DFT results

lead zirconium oxide (#55) by r²SCAN -> E$_{f}$ -2.72 eV atom⁻¹
calcium monoaluminate (#11), lead incorporated on the aluminum sublattice (site 1 of 2), site fraction 1/8 by HSE06 -> calculated largest gap near E$_{F}$ 2.068 eV, calculated energy of the lowest unoccupied state relative to the highest occupied state 1.099 eV, total spin moment per cell 1 Bohr magnetons, largest atomic spin magnetic moment 0.214 Bohr magnetons
Ni1 Pd5 (#123) by r²SCAN -> net magnetization 0.46 μ_B/atom
Al2 Ca3 Si2 (#71), (010) face, 11.1 Å slab by BLYP -> DOS near E$_{F}$ (about ±0.2 eV) 0.389 states/eV per atom
Pb1 Se1 Te1 Zn1 (#156), two-dimensional structure, layer count 1 by PET-OMat-S+D3(BJ) (machine-learned potential) -> energy of cleavage 0.39 J/m^2
Zn2Sn2P3As (C2), Si substituting for P (site 2 of 2), 16.7% Si by r²SCAN -> a-axis lattice constant 12.84 Å, b lattice parameter 5.693 Å, c-axis lattice parameter 5.721 Å, average bond length at the dopant site (4 nearest neighbors) 2.484 Å, ΔV$_{atom}$/V$_{atom}$ 0.736 %
ordered In$_{0.875}$Ga$_{0.125}$Se$_{0.625}$S$_{0.375}$, germanium incorporated on the indium sublattice (site 1 of 7) in a sheet, site fraction 1/14 by PBEsol -> calculated largest gap near E$_{F}$ 1.258 eV, calculated energy of the lowest unoccupied state relative to the highest occupied state 0.000 eV
Fe1 Zr3 (#63), (100) face, 6.5 Å slab by r2SCAN+rVV10 (remark: doubtful: the cells may be in different spin or electronic states, so their differences needn't come from the stated change) -> WF 3.40 eV
Nb2 Ta1 W6 (#12) by r²SCAN (remark: doubtful: the k-mesh, or the interpolation on it, may be too coarse) -> a-axis lattice constant 13.20 Å
normal spinel magnesium orthostannate by HSE06 -> calculated VBM–CBM gap 3.84 eV
Ag3 Co2 Cu1 (#156), (11-20) face, 5.4 Å slab by HSE06 -> net magnetization 0.68 μ_B/atom
Sn1 Ti2 (#139), (001) face, 18.0 Å slab by r²SCAN -> average distance from each atom to its closest neighbor 2.856 Å, geometric slab thickness excluding atomic radii 16.35 Å, shortest interatomic distance 2.831 Å
Mg8SbAs3N2 (Amm2) by PET-OMAD-S (machine-learned potential) -> E$_{f}$ -0.59 eV atom⁻¹
C15 NbCr2 (Fd-3m), Pd substituting for Cr, 1 in 16 by LDA -> DOS near E$_{F}$ (about ±0.4 eV) 1.174 states/eV per atom
NiC2N2S2 (C2/m) by r2SCAN+rVV10 -> bulk modulus B 31 GPa; vs experimental value: bulk modulus = 15.6 GPa (295 K, neutron powder diffraction to 6.7 kbar)
CuInSeS (Cc) by PBEsol -> bulk modulus B 69 GPa
Cu1 La1 Mg1 Zn1 (#216), (110) face, 9.7 Å slab by r²SCAN -> DOS near E$_{F}$ (about ±0.2 eV) 0.557 states/eV per atom
As7 Bi1 Se12 (#6) by HSE06 -> mean atomic volume 27.3 Å³ per atom
ordered HfS$_{0.25}$Se$_{1.75}$ (#156) by HSE06+D3(BJ) -> calculated largest gap near E$_{F}$ 1.135 eV, calculated energy of the lowest unoccupied state relative to the highest occupied state 1.135 eV
Cs1 Se3 Sn1 (#2), (100) face, 5.9 Å slab by r²SCAN -> specific surface energy 0.13 J/m^2
Li2 Ni1 O2, film, in (0001) orientation,, thickness ≈ 10 Å by HSE06 -> E$_{vac}$ − E$_{VBM}$ 4.00 eV
Ag2 S2 Sr1 (#164) by HISS+SOC -> calculated direct gap E$_{g}$,dir 2.313 eV
Br1 Mo3 S3 (#148), neutral antisite bromine on the molybdenum sublattice, 28-atom simulation cell by r²SCAN -> average displacement of first-nearest-neighbor atoms away from the defect site 0.216 Å, greatest distance moved by any host atom 0.786 Å
Pd1 Rb2 S1 Se1 (#8) by r²SCAN -> average distance from Rb to its 11 nearest neighbors 3.568 Å